Calculated properties

formula & space group & functional & theoretical band-gap energy [eV] & measured \\
\hline
GdNbO$_{4}$ (gadolinium niobate) & I4$_{1}$/amd & hybrid DFT (HSE06) & 5.73 & GdNbO4 (monoclinic fergusonite, C2/c): band gap = 4.93 eV (powder, UV-vis diffuse reflectance) \\